HSEsol gives Cl4GaLi (I-4) a theoretical band gap of 6.4 eV.
DFT-PBEsol gives CoPd5 (P4/mmm) (remark: not the ground state) a theoretical band gap of 0.0 eV.
optB88-vdW gives CaZnSn (P63/mmc) a theoretical band gap of 0.0 eV.
DFT-r2SCAN gives CdMg3Te4 (P-43m) (at 1 gigapascals) a theoretical band gap of 2.5 eV. As measured, CdMg3Te4 (alloy, F-43m) has a band gap of 2.8 eV (film).
vdW-DF3-opt2 predicts that HgPbSTe (Cm) has a theoretical band gap of 0.2 eV.
DFT-HSE06 predicts that BaMgO2 (P3_121) has a theoretical band gap of 4.8 eV.
DFT-PBEsol gives BaCdO3Zn (Imm2) a theoretical band gap of 0.8 eV.
optB88-vdW predicts that HfMoZrCN2 (Cmcm) (at 8 GPa) has a theoretical band gap of 0.0 eV.